When zinc-blende CdTe [No. 216] is calculated with PBE, the volume is 35.9 Å³/atom. Experimentally, it has a volume of 34.01 Å³/atom (diffraction).

When cubic ordered GaSb0.25P0.75 [No. 215] is calculated with PET-MAD-S 1.6 (machine-learned potential), the volume is 22.2 Å³/atom.

When diamond cubic Si is calculated with LDA, the volume is 19.9 Å³/atom. As measured, it has a volume of 20.02 Å³/atom (diffraction).

When monoclinic C1 Li1 Na1 O3 [No. 12] is calculated with PBEsol, the volume is 10.8 Å³/atom. Experimentally, C1 Li1 Na1 O3 (P1) has a volume of 10.78 Å³/atom (295 K, diffraction).